First-principles data

1. orthorhombic Ba2BiTaO6 (Pmm2): DFT (PBE) (remark: doubtful) harmonic mean of the directional hole effective masses 1.019 m_0
2. Bi2Sb2Se3STe2 (R3m): DFT-LDA volume 27.6 Å³ per atom
3. monoclinic In3Al2GaP3As3 (Cm), ε_[001] = -3%, uniaxial: DFT (PBEsol) calculated smallest valence-to-conduction band gap at the same k-point 0.957 eV
4. VO2, two-dimensional crystal: WC (remark: doubtful) density of states N(E) averaged over approximately EF ± 0.2 eV 0.519 states/eV per atom, highest spin magnetic moment among all atomic sites 0.854 μB
5. TiSiO4 (F-43m): AM05 formation energy per atom -2.91 eV atom⁻¹
6. rhombohedral ZnAl (R-3m), (0001) biaxial strain, ε = +1%: PBE+D3 wavenumber of the lowest-lying optical phonon at the Brillouin zone centre (negative if imaginary) 108.5 cm-1
7. orthorhombic GeSi2 (Imma), at 6 GPa: PET-OMat-S (machine-learned potential) wavenumber of the lowest-lying optical phonon at the Brillouin zone centre (negative if imaginary) 93.91 cm-1
8. cubic Al2Ni (Fm-3m), at the lattice parameters of Al2Cu: MACE-MPA-0 (machine-learned potential) longitudinal sound velocity vl (polycrystalline) 6.013 km/s, transverse acoustic velocity vT in polycrystalline form 3.491 km/s, elastic-constant Debye temperature TD 456.3 K
9. V3Pd20B6 (Fm-3m): DFT (PBE) net magnetization 0.06 μB/atom
10. cubic ordered Cd0.25Zn0.75Te (P-43m): DFT (PBE) formation energy per atom -0.45 eV atom⁻¹
11. monoclinic Na5AgF6 (P2/m): PBE0 calculated energy gap 5.21 eV
12. trigonal In2AlP2As (P3m1): DFT-LDA electron band mass 0.06 m_0
13. zinc-blende ZnS, shear strain of +2.4% between the [001] and [110] directions: Stillinger-Weber (force field) strain energy Es 0.855 meV per atom, shear stress 0.587 GPa
14. cubic Ba4V7O16 (I-43m): PBE+U highest spin magnetic moment among all atomic sites 1.770 μB
15. monoclinic HfSnO4 (Pm): SevenNet-l3i5 (machine-learned potential) (remark: doubtful: it relaxed to a cell whose proportions differ from the given one's by over 8%) volume 12.0 Å³ per atom
16. monoclinic ScGaAl2N4 (Cm), at 2.5 GPa: DFT (PBE) unit-cell edge length a 11.80 Å, unit cell dimension b 3.229 Å, c lattice constant 5.593 Å, D_calc 3.976 g/cm3, nearest-neighbor distance averaged over all atoms 1.926 Å, shortest Al nearest-neighbour distance 1.880 Å
17. orthorhombic Ni3Ag3Sn2 (Pmm2): DFT (PBEsol) density of states N(E) averaged over approximately EF ± 0.2 eV 0.577 states/eV per atom
18. orthorhombic Al2NCl (Pmn2_1): rev-vdW-DF2 volume 16.9 Å³ per atom
19. trigonal Ag9InGaBi (P3m1): PET-OMAD-S (machine-learned potential) volume 18.0 Å³ per atom
20. monoclinic Y2Al3BN6 (Cm): DFT-LDA harmonic mean of the directional hole effective masses 1.363 m_0
21. rhombohedral ordered Sc0.5Ga0.5N (R-3m): DFT (PBEsol) volume 10.3 Å³ per atom
22. TaNbC2 (P-6m2), P-6m2 order with 33% unlike pairs: r2SCAN meta-GGA (remark: doubtful: it includes the strain energy of another functional's geometry) formation energy per atom -0.58 eV atom⁻¹
23. orthorhombic HfTiGe2Si2 (F222), (010) biaxial strain, ε = -1.6%: DFT (PBEsol) density of states N(E) averaged over approximately EF ± 0.2 eV 0.331 states/eV per atom, strain energy Es 10.18 meV per atom, mean in-plane stress (negative in compression) -6.655 GPa
24. hexagonal ordered Hf0.5Zr0.5N (P-6m2): DFT-LDA volume 11.4 Å³ per atom
25. CoNiSi4 (P4/mmm), -0.8% uniaxial strain along [100]: PET-OMAD-S (machine-learned potential) strain energy Es 0.538 meV per atom, uniaxial stress (tension positive) -1.708 GPa
26. trigonal Ga3PAsSb (P3m1): DFT-LDA (remark: doubtful) density of states N(E) averaged over approximately EF ± 0.2 eV 0.028 states/eV per atom
27. tetragonal ordered RbCl0.8I0.2 (P4/mmm): HSE03 calculated energy gap 4.65 eV
28. trigonal ordered ZnSe0.5Te0.5 (P3m1): DFT (PBEsol) harmonic mean of the directional hole effective masses 0.204 m_0, GH 25.17 GPa, E_VRH 65.71 GPa, C11 91.23 GPa, C12 41.64 GPa
29. rhombohedral Fe3TeO6 (R3): r2SCAN meta-GGA net magnetization 0.42 μB/atom
30. 1T-HfS2, (0001) biaxial strain, ε = +1%: PBE+D3(BJ) wavenumber of the lowest-lying optical phonon at the Brillouin zone centre (negative if imaginary) 149.9 cm-1, average ε∞ 8.750, static refractive index n(0) averaged over directions 2.958; vs observed: unstrained HfS2 (P-3m1): electronic permittivity 6.3 (in the basal plane, FTIR micro-reflectance), refractive index 2.49
31. tetragonal InGe (I-4m2): DFT (PBEsol) volume 22.1 Å³ per atom
32. tetragonal Sc2Hf2Co4Ge7 (I4/mmm): DFT (PBE) unit-cell edge length a 13.22 Å, c lattice constant 5.218 Å